Computed values

Compound  Space group  Case  Method  Remark  Result  measured
orthorhombic Pd2GeSi  Pmn21  +3% [010] uniaxial strain  GGA-PBE  -  mean atomic volume 15.9 Å³/atom  -
orthorhombic CuAl7  Pmmm  -  GGA-PBEsol  -  density of states within about 0.2 eV of the Fermi energy 0.393 states/eV per atom  -
monoclinic In2BAl3N6  Cm  -  SevenNet-0 (machine-learned potential)  -  ΔEf -0.68 eV atom⁻¹  -
monoclinic cuprous chromite (CuCrO2)  C2/m  -  PET-OMat-S (machine-learned potential)  doubtful  mean atomic volume 11.5 Å³/atom  CuCrO2 (R-3m): volume 10.91 Å³/atom (diffraction)